First-principles data

At the r2SCAN+U level, K2NiO2 (I4/mmm) shows a volume per atom of 19.7 Å³/atom. In experiments on it, the volume is 20.06 Å³/atom (diffraction).

At the r2SCAN level, RbYTe2 (P63/mmc) shows a volume per atom of 37.6 Å³/atom.

According to r2SCAN, zirconium sulfide (Zr3S) (P42/n) has a volume per atom of 19.3 Å³/atom.

At the r2SCAN level, thallium chromium telluride (TlCrTe2) (P-3m1) shows a volume per atom of 29.1 Å³/atom.

According to r2SCAN, intermetallic Sr3Ni3Ga4 (R3m) has a volume per atom of 21.3 Å³/atom.

According to r2SCAN+U, Li3FeSiO5 (Pna21) has a volume per atom of 10.3 Å³/atom.

According to r2SCAN, intermetallic NiAl5 (I4/mcm) has a volume per atom of 15.5 Å³/atom.

At the r2SCAN level, thorium ruthenium silicide (ThRuSi3) (I4mm) shows a volume per atom of 17.7 Å³/atom.

According to r2SCAN, HfTi3 (P6/mmm) (no spin) has a volume per atom of 18.4 Å³/atom.

According to HSE06, Ba2CuSeO6 (I4/mmm) has a volume per atom of 12.7 Å³/atom.

According to r2SCAN, manganese palladium indium antimonide (Mn2Pd4InSb) (R-3m) has a volume per atom of 16.4 Å³/atom.

According to r2SCAN+rVV10, (CH7N4)(N2SO2F5) (P-1) has a volume per atom of 9.3 Å³/atom. In experiments on (CH7N4)(N2SO2F5) (P-1), the volume is 10.11 Å³/atom (293 K, diffraction).